{"formula": "LiCa₂AgP₂", "sg": "P6̄m2, no. 187", "xc": "GGA-PBEsol", "bulk modulus [GPa]": 62}
{"formula": "CdPb₂SnTe₃S", "sg": "Pm, no. 6", "xc": "PET-MAD-S 1.6 (machine-learned potential)", "remark": "without LO-TO splitting", "highest optical phonon frequency at Γ [cm-1]": 195}
{"formula": "K₃AlF₆", "sg": "I4/mmm, no. 139", "xc": "rSCAN", "remark": "doubtful", "direction-averaged hole mass mh (harmonic mean) [m_0]": 6.486}
{"formula": "PbZn4Se5", "sg": "I-4m2", "xc": "HSE06", "calculated band gap [eV]": 1.8}
{"formula": "UCoAl4", "sg": "P-62m", "xc": "r²SCAN", "remark": "doubtful", "D(E) averaged from about 0.4 eV below to about 0.4 eV above EF [states/eV per atom]": 0.613, "spin polarization near the Fermi level [%]": 29.11, "max. atomic spin moment ms [μB]": 1.992}
{"formula": "Au₈Ag", "sg": "I4/mmm, no. 139", "xc": "PET-OMAD-S (machine-learned potential)", "elastic stiffness constant C44 [GPa]": 27.75, "ν (Hill average)": 0.431, "speed of sound (longitudinal, polycrystalline) [km s⁻¹]": 3.151, "speed of sound (shear waves, polycrystal) [km s⁻¹]": 1.097, "Debye temperature (elastic) [K]": 144.7}
{"formula": "ReTe₂", "sg": "P3̄m1, no. 164", "xc": "LDA", "remark": "doubtful: it includes the strain energy of another functional's geometry", "formation energy from the elements [eV atom⁻¹]": 0.3}
{"formula": "K₂NbCl₂Br₄", "sg": "C2/m, no. 12", "case": "pressure: 1 GPa", "xc": "r²SCAN", "unit-cell edge length a [Å]": 12.01, "unit cell dimension b [Å]": 7.308, "c lattice constant [Å]": 7.439, "crystallographic density Dx [g/cc]": 3.618, "average distance from each atom to its closest neighbor [Å]": 2.649, "shortest K–X distance (X in the first shell) [Å]": 3.192}
{"formula": "α-As", "case": "biaxially strained by +2.4% in the (0001) plane, cell otherwise fixed", "experimental value": "unstrained As (R-3m): highest zone-centre phonon 257 cm⁻¹ (A1g mode, crystalline As, Raman spectroscopy)", "xc": "PET-OMat-S+D3(BJ) (machine-learned potential)", "remark": "without LO-TO splitting", "highest optical phonon frequency at Γ [cm-1]": 244}
{"formula": "CrTa4NbGe6", "sg": "P2/m", "xc": "GGA-PBEsol", "formation energy from the elements [eV atom⁻¹]": 0.1}
{"formula": "Ir₅GaAl₄", "sg": "P4/mmm, no. 123", "case": "under +4.5% shear between [110] and [001]", "xc": "GGA-PBEsol", "D(E) averaged from about 0.2 eV below to about 0.2 eV above EF [states/eV per atom]": 0.303, "E(ε) − E(0) [meV/atom]": 10.64, "τ [GPa]": 5.678}
{"formula": "C₇H₅F₂NO", "sg": "P2₁, no. 4", "experimental value": "a = 4.468, b = 8.486, c = 8.881 Å (single crystal, 123 K, single-crystal X-ray diffraction, on the paper's own axes)", "xc": "r2SCAN+D3(BJ)", "unit-cell edge length a [Å]": 4.435, "unit cell dimension b [Å]": 8.472, "crystallographic density Dx [g/cc]": 1.669, "average distance from each atom to its closest neighbor [Å]": 1.171, "β (conventional cell) [deg]": 98.47, "shortest F–X distance (X in the first shell) [Å]": 1.345}
{"formula": "Ni₂RuTaO₆", "sg": "R3, no. 146", "xc": "LAK", "D(E) averaged from about 0.2 eV below to about 0.2 eV above EF [states/eV per atom]": 0.425, "spin polarization near the Fermi level [%]": -99.98, "max. atomic spin moment ms [μB]": 1.650}
{"formula": "FePdF6", "sg": "R-3", "xc": "HSE06", "max. atomic spin moment ms [μB]": 4.305}
{"formula": "Cu₂AuSn", "sg": "P4/mmm, no. 123", "xc": "PET-OMat-S (machine-learned potential)", "bulk modulus [GPa]": 104}
{"formula": "FeRh₂Ga", "sg": "P4/mmm, no. 123", "xc": "GGA-PBEsol", "net spin moment [Bohr magnetons per atom]": 1.0}
{"formula": "Mg2NaAlTe4", "sg": "I-42m", "xc": "MACE-MPA-0 (machine-learned potential)", "elastic stiffness constant C44 [GPa]": 14.84, "ν (Hill average)": 0.342, "speed of sound (longitudinal, polycrystalline) [km s⁻¹]": 3.343, "speed of sound (shear waves, polycrystal) [km s⁻¹]": 1.637, "Debye temperature (elastic) [K]": 167.6}
{"formula": "LaAu₂ScO₄", "sg": "C2/m, no. 12", "xc": "r²SCAN", "me* [m_0]": 0.43}
{"formula": "Y₆CP₂S₃", "sg": "C2/m, no. 12", "xc": "SG4", "D(E) averaged from about 0.4 eV below to about 0.4 eV above EF [states/eV per atom]": 0.245}
{"formula": "ZrS₂", "sg": "P6₃mc, no. 186", "case": "biaxially strained by +1% in the (0001) plane, cell otherwise fixed", "xc": "HSE06+D3", "calculated minimum direct energy gap [eV]": 2.546, "direction-averaged hole mass mh (harmonic mean) [m_0]": 0.864, "E(ε) − E(0) [meV/atom]": 2.121, "mean in-plane stress (negative in compression) [GPa]": 1.548}
{"formula": "Ba₃Mn₂S₆", "sg": "I4/mmm, no. 139", "case": "spin polarization neglected", "xc": "GGA-PBEsol", "D(E) averaged from about 0.4 eV below to about 0.4 eV above EF [states/eV per atom]": 1.131}
{"formula": "LaTlSe₂", "sg": "R3̄m, no. 166", "xc": "optB88-vdW", "direction-averaged hole mass mh (harmonic mean) [m_0]": 0.318, "polycrystalline shear modulus in the Voigt-Reuss-Hill approximation [GPa]": 20.89, "Hill-averaged Young's modulus [GPa]": 53.14, "elastic stiffness constant C11 [GPa]": 69.87, "elastic stiffness constant C12 [GPa]": 22.16}
{"formula": "full-Heusler Co₂MnGa", "case": "+3.6% (001) biaxial strain", "experimental value": "unstrained Co2MnGa (L21, Fm-3m): ordered moment 3 μB (for Mn)", "xc": "rMGGAC", "D(E) averaged from about 0.2 eV below to about 0.2 eV above EF [states/eV per atom]": 0.907, "mean Fermi speed [10⁵ m/s]": 2.477, "spin polarization near the Fermi level [%]": -31.87, "max. atomic spin moment ms [μB]": 3.260}
{"formula": "Ag₃AsO₄", "sg": "R3c, no. 161", "case": "uniaxial strain ε = +0.5% along [112̄0]", "experimental value": "unstrained Ag3AsO4 (P-43n): density 6.657 g/cm³ (298 K)", "xc": "r²SCAN", "c lattice constant [Å]": 10.59, "crystallographic density Dx [g/cc]": 6.615, "average distance from each atom to its closest neighbor [Å]": 1.919, "shortest As–X distance (X in the first shell) [Å]": 1.697, "longest As–X distance (X = first-shell neighbor) [Å]": 1.716, "average transverse strain [%]": -0.211}
{"formula": "RhCu3", "sg": "I4/mmm", "xc": "r²SCAN", "volume [A^3/atom]": 12}
{"formula": "Hf₄CAs", "sg": "I4₁md, no. 109", "xc": "HSE06", "remark": "doubtful: it includes the strain energy of another functional's geometry", "formation energy from the elements [eV atom⁻¹]": -0.6}
{"formula": "Ti₂MoTe₆", "sg": "C2/m, no. 12", "xc": "rVV10", "net spin moment [Bohr magnetons per atom]": 0.1}
{"formula": "Ba2SrCaSe3S", "sg": "P1", "xc": "HSE06", "crystallographic density Dx [g/cc]": 4.420, "average distance from each atom to its closest neighbor [Å]": 3.088, "unit-cell edge length a [Å]": 8.926, "unit cell dimension b [Å]": 8.927, "c lattice constant [Å]": 8.941}
{"formula": "SnPtS₄", "sg": "C2/m, no. 12", "case": "lattice parameters set to SnPtSe₄ values", "xc": "r2SCAN+rVV10", "average distance from each atom to its closest neighbor [Å]": 2.462, "S-site bond length averaged over the 3 nearest neighbours [Å]": 2.532}
{"formula": "Cu₂Sc₄AsPSe₄", "sg": "C222, no. 21", "xc": "PET-OMAD-S (machine-learned potential)", "polycrystalline shear modulus in the Voigt-Reuss-Hill approximation [GPa]": 8.09, "Hill-averaged Young's modulus [GPa]": 23.33, "ν (Hill average)": 0.441, "speed of sound (longitudinal, polycrystalline) [km s⁻¹]": 4.306, "speed of sound (shear waves, polycrystal) [km s⁻¹]": 1.400, "Debye temperature (elastic) [K]": 163.5}
{"formula": "Cu₂SnTe₃", "sg": "Imm2, no. 44", "case": "+0.5% (010) biaxial strain", "xc": "r²SCAN", "longest Cu–X distance (X = first-shell neighbor) [Å]": 2.592, "strain along the (010) plane normal [%]": -0.352}
{"formula": "CdMnSSe", "sg": "Pmm2", "xc": "SevenNet-l3i5 (machine-learned potential)", "bulk modulus [GPa]": 48}